Simulation summary

1T-platinum disulphide
functional: PBE0
remark: it relaxed far from the starting structure; without LO-TO splitting
top zone-centre optical mode: 348 cm^-1
observed: PtS2 (P-3m1): highest zone-centre phonon 343 cm⁻¹ (film, Raman)

sulvanite Cu3VS4 (space group P-43m)
functional: LAK
remark: without LO-TO splitting
top zone-centre optical mode: 448 cm^-1

ZrSiS (space group P4/nmm)
functional: BEEF-vdW
remark: without LO-TO splitting
top zone-centre optical mode: 340 cm^-1
observed: highest zone-centre phonon 347 cm⁻¹ (tetragonal PbFCl-type, single crystal, 300 K, Raman spectroscopy)

Cu2ZnSnSe4 (space group I-42m)
functional: AM05
remark: without LO-TO splitting
top zone-centre optical mode: 222 cm^-1
observed: Cu2ZnSnSe4 (I-4): highest zone-centre phonon 236 cm⁻¹ (powder, Raman)

Ba3V2O8 (space group R-3m)
functional: B3LYP
remark: without LO-TO splitting
top zone-centre optical mode: 878 cm^-1

trigonal dilithium hexafluorozirconate
functional: LDA
remark: without LO-TO splitting
top zone-centre optical mode: 591 cm^-1

gahnite (zinc aluminate)
functional: PBEsol, harmonic, on the crystal relaxed again in that
remark: without LO-TO splitting
top zone-centre optical mode: 752 cm^-1
observed: highest zone-centre phonon 758 cm⁻¹ (single crystal, Raman)

CdI2-type zirconium(IV) selenide
functional: vdW-DF-cx
remark: without LO-TO splitting
top zone-centre optical mode: 248 cm^-1